Computed values

When Si (P2₁/m, No. 11) is calculated with hybrid DFT (HSE06), the theoretical smallest direct gap is 0.776 eV. In the lab, Si (Fd-3m) shows a smallest direct gap of 3.4 eV (300 K). We ran DFT (r2SCAN) on the calcium arsenide CaAs₂ (P2₁/m, No. 11) and found that its E_f is -0.9 eV atom⁻¹. We ran DFT (r2SCAN) on a (010)-oriented surface of magnesium cadmium telluride MgCd₃Te₄ (Cm, No. 8) (4.6-Å-thick slab) and found that its conduction band minimum below the vacuum level is 3.1 eV. We ran DFT (PBEsol) on the (100) surface of PbSnO3 (C2/m) (6.3 Å film) and found that its surface energy per unit area is 0.3 J m⁻². When K₂SiAs₂ (Ibam, No. 72) is calculated with MACE-MPA-0+D3(BJ) (machine-learned potential), the atomic volume is 29 A^3/atom. When a (010)-oriented surface of Co-Pt-Ni compound Co₂Pt₆Ni (Fmmm, No. 69) (16.8-Å-thick slab) is calculated with DFT (PBEsol), the net magnetization is 0.8 μB/atom. We ran hybrid DFT (HSE06) on Al substituting for Sn in Pd8AuSn2 (P-1) (1 in 6) and found that its DOS within ~0.4 eV of E_F is 0.304 states/eV per atom. When Sc₄SbS₄ (C2/m, No. 12) is calculated with PET-OMat-S (machine-learned potential), the Debye temperature (elastic) is 392.4 K. We ran SCAN+rVV10 on Sn substituting for Al in Fe3Co4Al (P4/mmm) (1 in 4) and found that its DOS within ~0.4 eV of E_F is 0.245 states/eV per atom, its spin polarisation in the vicinity of the Fermi level is 23.78 %, its total spin moment m_s of the cell is 60.7 Bohr magnetons and its maximum site-projected spin moment is 3.022 Bohr magnetons. When a (111)-oriented slab of Ti-Al compound TiAl₃ (~11 Å thick, outermost Al replaced by Co) is calculated with DFT (PBEsol), the DOS within ~0.2 eV of E_F is 0.875 states/eV per atom. We ran PET-OMat-S (machine-learned potential) on Ni-site Ga in D011 NiAl₃ (site fraction 1/8) and found that its substitutional energy is 2.3 eV. We ran DFT (PBEsol) on a (101̄0)-oriented surface of Sc-Zr-Ru compound ScZr₃Ru₄ (R3̄m, No. 166) (5.3-Å-thick slab) and found that its vacuum work function is 3.7 eV. We ran rMS-RPBEl on the V-Rh compound V₇Rh (I4/mmm, No. 139) and found that its DOS within ~0.2 eV of E_F is 0.882 states/eV per atom. When the (010) Mg₃S₂Se surface (Immm, No. 71) (13.2-Å-thick slab) is calculated with hybrid DFT (HSE06), the valence band maximum below the vacuum level is 5.6 eV. We ran DFT (PBEsol) on a neutral Mg-on-Pd antisite (site 2 of 3) in Ca2MgPd4Sb3 (P-4m2) (30-atom cell) and found that its DOS within ~0.4 eV of E_F is 0.404 states/eV per atom. We ran WC on Mg2HfGeO6 (R3) and found that its conduction-band effective mass is 0.44 m_e. We ran r2SCAN+D3(BJ)+SOC on a neutral In vacancy in Ag9ZnIn2 (P4/mmm) (24-atom cell, from the pure elements) (remark: doubtful: it includes the strain energy of another functional's geometry) and found that its ΔE_f is 1.2 eV. We ran AM05 on beta-CoSO₄ (remark: not the ground state) and found that its theoretical occupied-unoccupied gap is 0.000 eV. We ran DFT (r2SCAN) on KCuSi2 (P4/mmm) and found that its atomic volume is 40 A^3/atom. When a (110)-oriented surface of iridium nickel silicide IrNiSi (F4̄3m, No. 216) (15.4-Å-thick slab) is calculated with BLYP (remark: doubtful: it includes the strain energy of another functional's geometry), the surface energy per unit area is 1.4 J m⁻². We ran r2SCAN+D3(BJ) on a (101)-oriented surface of Ca-Pt-Au compound Ca₄PtAu (P4/mmm, No. 123) (12.1-Å-thick slab) and found that its vacuum work function is 2.7 eV. When D024 ZrPd₃ (P6₃/mmc, No. 194) is calculated with EAM (force field), the atomic volume is 17 A^3/atom. Measurements on ZrPd3 (P63/mmc) find a volume of 15.74 Å³/atom (diffraction). We ran DFT (r2SCAN) on LaCmCl6 (P-6) and found that its theoretical E_g is 4.1 eV. We ran DFT (r2SCAN) on Te-site Se (5-fold site) in Ge₂SbTe₄ (P1̄, No. 2) (site fraction 1/20) and found that its DOS within ~0.4 eV of E_F is 0.328 states/eV per atom.